As measured, Cr3Pt (Pm-3n) at ambient pressure has a = 4.712 Å (diffraction). With r2SCAN meta-GGA, we obtain for A15 Cr3Pt in Pm-3n (at 1.5 GPa) an a of 4.629 Å, a theoretical density of 11.76 g/cm^3, a mean nearest-neighbor separation of 2.383 Å, a shortest bond length from Cr to its first coordination sphere of 2.314 Å, a longest Cr bond length in the first coordination shell of 2.834 Å and a volume change of -0.530 %.

With DFT (PBEsol), we obtain for TaW₄Mo in Cmm2 (remark: without LO-TO splitting) a highest-frequency Γ mode without LO–TO splitting of 234 cm⁻¹.

With SevenNet-l3i5 (machine-learned potential), we obtain for Ti₂MoPt in Fm3̄m (remark: without LO-TO splitting) a highest-frequency Γ mode without LO–TO splitting of 213 cm⁻¹.

Calculations on C11b Ti₂Pd with r2SCAN meta-GGA yield a K_0 of 153 GPa.

Calculations on stannite BeCu₂SnS₄ with HSE06 hybrid DFT yield a theoretical electronic band gap of 1.3 eV.

Calculations on Ba₃Se₂Te in P3̄m1 (fixed Pb₃Se₂Te cell) with B3LYP+SOC yield a theoretical direct band gap of 2.299 eV.

Calculations on Hf₂PtS₅Se in P3m1 (under uniaxial strain of -1% in the [11̄00] direction) with HSE06+D3(BJ) yield a lowest optical phonon frequency at Γ (imaginary shown as negative) of 26.99 cm⁻¹.

Calculations on Mg₆Se₅S in P6̄2m with DFT (PBEsol) yield a m_e* of 0.25 m₀.